First-principles data

Ca1 Se4 Sn1 Sr2 (P4/mmm) by HSE06 -> calculated band gap 0.8 eV
B1 Hg1 Mn3 (Pm-3m) by r2SCAN -> density 8.90 g/cm³, energy above competing phases 128 meV/atom, cohesive energy 3.33 eV/atom, states at Fermi level 0.31 per eV per atom
barium sulfate (P2₁/m) by PBE -> volume 15 Å³/atom; vs observed: BaSO4 (Pnma): volume 14.44 Å³/atom (diffraction)
In1 Pt1 (C2/m) by the RPA on formation and cohesion (on PBEsol's orbitals) (remark: from fcc In) -> formation energy by the RPA -0.53 eV per atom